Simulation summary

With r²SCAN+rVV10, we obtain for CuHgInTe3 (space group Cm) a volume of 31.4 Å³/atom. With r²SCAN+U, we obtain for Ba2MnPuO6 (space group Fm-3m) a volume of 14.7 Å³/atom. With r2SCAN meta-GGA, we obtain for Tl4P2O7 (space group C2/c) a volume of 19.3 Å³/atom. With r²SCAN+U, we obtain for TlCeW2O8 (space group C2/c) a volume of 14.2 Å³/atom. Calculations on HfFeB3 (space group Cmcm) with r2SCAN meta-GGA yield a volume of 9.3 Å³/atom. With r2SCAN meta-GGA, we obtain for Ta4SiSe8 (space group F-43m) a volume of 21.6 Å³/atom. With r2SCAN meta-GGA, we obtain for Y3BeCrS7 (space group P63) a volume of 20.0 Å³/atom. With r2SCAN meta-GGA, we obtain for Nb2Au (space group I4/mmm) a volume of 17.6 Å³/atom. Calculations on Sr2MnPtO6 (space group I4/m) with r²SCAN+U yield a volume of 11.8 Å³/atom. With r2SCAN meta-GGA, we obtain for Ba3MgZn (space group Cmcm) a volume of 43.5 Å³/atom. With r2SCAN meta-GGA, we obtain for YIrSn2 (space group Cmcm) a volume of 21.9 Å³/atom. With r2SCAN meta-GGA, we obtain for KTl2AgF8 (space group Pmmm) a volume of 14.5 Å³/atom. With r²SCAN+rVV10, we obtain for Ta2Te3Se (space group P-6m2) a volume of 26.2 Å³/atom. With r²SCAN+rVV10, we obtain for TlSe2F9 (space group P-1) a volume of 15.2 Å³/atom. With r2SCAN meta-GGA, we obtain for Ca4ZnGa2 (space group R-3m) a volume of 27.8 Å³/atom. With r2SCAN meta-GGA, we obtain for BaAu3Si2 (space group C2/m) a volume of 22.5 Å³/atom. Calculations on Y3RhAl3Sn2 (space group P-62m) with r2SCAN meta-GGA yield a volume of 21.8 Å³/atom. Calculations on Rb3NaS2 (space group Ibam) with r²SCAN+rVV10 yield a volume of 32.2 Å³/atom. Calculations on AuHfN (space group Pmmn) with r2SCAN meta-GGA yield a volume of 16.0 Å³/atom. With r2SCAN meta-GGA, we obtain for LuOsO4 (space group P-1) a volume of 11.8 Å³/atom. Calculations on Sc2CuGa2 (space group P4/mbm) with r2SCAN meta-GGA yield a volume of 17.7 Å³/atom. With r2SCAN meta-GGA, we obtain for Ra2CuWO6 (space group I4/mmm) a volume of 14.2 Å³/atom. Calculations on Y4Cu3Au (space group Pmm2) with r2SCAN meta-GGA yield a volume of 22.2 Å³/atom. With r2SCAN meta-GGA, we obtain for LiNbFeSi (space group F-43m) a volume of 12.1 Å³/atom. Calculations on BaLaZn10 (space group Pmmm) with r2SCAN meta-GGA yield a volume of 18.7 Å³/atom. With r2SCAN meta-GGA, we obtain for Ti8V2Ir (space group C2/m) a volume of 16.2 Å³/atom. With r2SCAN meta-GGA, we obtain for K2Zn2Be3F12 (space group P213) a volume of 12.8 Å³/atom. Experimentally, K2Zn2Be3F12 (P213) has a volume of 12.89 Å³/atom (diffraction). With r2SCAN meta-GGA, we obtain for CaNbO3 (space group Imma) a volume of 12.3 Å³/atom. Calculations on ZnH2P2O7 (space group C2/c) with r2SCAN meta-GGA yield a volume of 10.1 Å³/atom. Calculations on C16H11MnN4O3 (space group P-1) with r²SCAN+rVV10 yield a volume of 9.9 Å³/atom. Calculations on Cr3AlC (space group Pm-3m) with r2SCAN meta-GGA yield a volume of 12.3 Å³/atom. Calculations on AgMgAlF6 (space group P-31c) with r2SCAN meta-GGA yield a volume of 12.9 Å³/atom.